Computed values

BaSb2 in P6/mmm
functional: PBE+D3
volume: 36.1 Å³ per atom
experimental value: BaSb2 (P21/m): volume = 34.73 Å³/atom (293 K, diffraction)